First-principles data

1. C24H12B2N4S4 (P-1, no. 2): vdW-DF3-opt1 average volume per atom 11.7 A^3/atom [experiment: volume = 12.53 Å³/atom (173 K, diffraction)]
2. AgBi2Pd9 (P4/mmm, no. 123), at 4 GPa: PET-MAD-S 1.6 (machine-learned potential) average volume per atom 16.2 A^3/atom
3. Cu2Co2TeO6 (C2/m): DFT (PBEsol) average volume per atom 12.6 A^3/atom
4. IrCo2 (Fd-3m): BEEF-vdW average volume per atom 12.4 A^3/atom
5. FeSn4 (P4/mcc, no. 124): hybrid DFT (HSE06) average volume per atom 22.3 A^3/atom
6. hcp nickel (P63/mmc, no. 194): PET-OMat-S (machine-learned potential) average volume per atom 10.8 A^3/atom [experiment: Ni (Fm-3m): volume = 10.94 Å³/atom (293 K, diffraction)]
7. Gd2OS2 (P21/c, no. 14): PBE+U average volume per atom 20.3 A^3/atom [experiment: volume = 19.89 Å³/atom (293 K, diffraction)]
8. F4Sb (P1, no. 1): rev-vdW-DF2 average volume per atom 15.1 A^3/atom [experiment: F4Sb (P21/c): volume = 15.59 Å³/atom (diffraction)]
9. germanium(IV) selenide (I-42d, no. 122): DFT (PBEsol) average volume per atom 26.8 A^3/atom
10. C6H8FNTe2 (P41, no. 76): r²SCAN+D3(BJ)-ATM average volume per atom 11.7 A^3/atom
11. Hg2PbTe3 (P-3m1, no. 164): r²SCAN+rVV10 average volume per atom 29.6 A^3/atom
12. Lu2Pt2O7 (Fd-3m), -2.4% biaxial strain in the (111) plane: DFT (PBEsol) average volume per atom 11.3 A^3/atom
13. CoGeSr2 (R3m, no. 160), -1% uniaxial strain along [0001]: SG4 average volume per atom 29.7 A^3/atom
14. dimercury difluoride (I4/mmm, no. 139), at 1 GPa: optPBE-vdW average volume per atom 19.2 A^3/atom [experiment: HgF (I4/mmm) at ambient pressure: volume = 18.25 Å³/atom (diffraction)]
15. Ba2HfSSeTe2 (Immm, no. 71): hybrid DFT (HSE06) average volume per atom 32.3 A^3/atom
16. Pd3Zn (Fm-3m, no. 225): MS2 average volume per atom 14.3 A^3/atom
17. AlCd3Pt4 (I4/mmm, no. 139): optB86b-vdW average volume per atom 16.5 A^3/atom
18. titanium(IV) oxide (P63/mmc, no. 194): AM05 average volume per atom 24.2 A^3/atom [experiment: TiO2 (P42/mnm): volume = 10.41 Å³/atom (diffraction)]
19. antifluorite Mg2Ge (Fm-3m): SCAN average volume per atom 21.5 A^3/atom
20. GaN2Ti3 (P63/mmc, no. 194), at 5 GPa: DFT (PBEsol) average volume per atom 11.3 A^3/atom
21. Fr4Mg2OSe3 (Cm, no. 8): PET-MAD-S 1.6 (machine-learned potential) average volume per atom 36.7 A^3/atom
22. C2CdInZr4 (P-6m2, no. 187): PET-MAD-S 1.6 (machine-learned potential) average volume per atom 18.4 A^3/atom
23. GeMn2W (P4/mmm, no. 123), +2.25% biaxial strain in the (001) plane: SevenNet-0 (machine-learned potential) (remark: doubtful: it relaxed to a cell whose proportions differ from the given one's by over 8%) average volume per atom 13.7 A^3/atom
24. ZrHfGa4 (P6/mmm): PET-OMat-S (machine-learned potential) average volume per atom 17.8 A^3/atom
25. AlCo2Mn (Pm-3m, no. 221): DFT (r2SCAN) average volume per atom 11.5 A^3/atom
26. AuNb (P4/mmm, no. 123), +1% biaxial strain in the (001) plane: DFT (PBEsol) average volume per atom 17.0 A^3/atom
27. As3La4PPd2Pt2 (Cm, no. 8), Imm2 order: SevenNet-l3i5 (machine-learned potential) average volume per atom 22.4 A^3/atom
28. CoCuRhTa (F-43m, no. 216): DFT (r2SCAN) average volume per atom 13.2 A^3/atom
29. cadmium monoxide (P63mc, no. 186), at 8 GPa: hybrid DFT (HSE06) average volume per atom 15.5 A^3/atom [experiment: CdO (Fm-3m) at ambient pressure: volume = 12.94 Å³/atom (diffraction)]
30. TlAlPAs (I41md): DFT (r2SCAN) average volume per atom 20.8 A^3/atom
31. Ca2LaMg4Si4Y (C2/m, no. 12): DFT (PBEsol) average volume per atom 21.8 A^3/atom
32. ZnAlSbS (R3m): PET-OMat-S (machine-learned potential) average volume per atom 25.4 A^3/atom